First-principles data

TaNO in C2/m by SevenNet-l3i5 (machine-learned potential) => average volume per atom 13.8 Å³/atom [observed: volume 13.51 Å³/atom (diffraction)]
Ag4SeSO8 in F222 by PBEsol => average volume per atom 14.0 Å³/atom
PbSnSSe in Cm, #8 by PBEsol => average volume per atom 25.9 Å³/atom
NbWSe4 in Pm by PBE+D3(BJ) => average volume per atom 20.2 Å³/atom
Au3Bi in Pmmn, #59 by PET-OMat-S (machine-learned potential) => average volume per atom 21.4 Å³/atom
hcp Cu by PBE => average volume per atom 12.1 Å³/atom [observed: Cu (Fm-3m): volume 11.50 Å³/atom (diffraction)]
CoNi2PdSi8 in Pmm2 by PBEsol => average volume per atom 13.5 Å³/atom
ordered Cs0.25Rb0.75Au in Im-3m, #229 by r2SCAN => average volume per atom 35.8 Å³/atom
BiSbSe3 in Cm, #8 by CHGNet 0.3.0+D3(BJ) (machine-learned potential) => average volume per atom 25.9 Å³/atom
Sr2ScNbO6 in P4/mmm, #123 by MACE-MPA-0 (machine-learned potential) => average volume per atom 13.8 Å³/atom
Sc9Al2InN12 in C2/m by PBEsol => average volume per atom 10.8 Å³/atom
ordered Ge0.25Sn0.375Si0.375 in R3m, #160 by PBEsol => average volume per atom 25.9 Å³/atom
diamond cubic Si in Fd-3m by SCAN => average volume per atom 20.1 Å³/atom [observed: volume 20.02 Å³/atom (diffraction)]
V2MoO8 in P2, #3 by PBEsol (remark: doubtful: it relaxed to a cell whose proportions differ from the given one's by over 8%) => average volume per atom 12.9 Å³/atom [observed: V2MoO8 (Cmm2): volume 13.18 Å³/atom (diffraction)]
BaAg2HfO4 in C2/m, #12 by MACE-MPA-0 (machine-learned potential) => average volume per atom 18.6 Å³/atom
CrFeTe2 in P-3m1, #164 by SevenNet-0 (machine-learned potential) => average volume per atom 20.2 Å³/atom
AlSc2N3 in Immm, #71 by PET-MAD-S 1.6 (machine-learned potential) => average volume per atom 10.3 Å³/atom
AlIn5P2As3Sb in P1, #1 by r2SCAN => average volume per atom 27.5 Å³/atom
ZnNi3TiSiO8 in R3m, #160 by rigid-ion Morse (force field) => average volume per atom 10.0 Å³/atom
K4ZnP2 in R-3m, #166 by PBEsol => average volume per atom 32.8 Å³/atom [observed: volume 34.53 Å³/atom (diffraction)]
SnGeSb2Te5 in Cm, #8 by PBE => average volume per atom 33.5 Å³/atom
ordered LiBr0.25Cl0.75 in Pm-3m, #221 by PBE => average volume per atom 18.3 Å³/atom
AuGa in C2, #5 by PBEsol => average volume per atom 18.5 Å³/atom [observed: AuGa (Pnma): volume 17.14 Å³/atom (diffraction)]
InGaO3 in R32 by PBEsol => average volume per atom 11.1 Å³/atom [observed: InGaO3 (P63/mmc): volume 11.42 Å³/atom (diffraction)]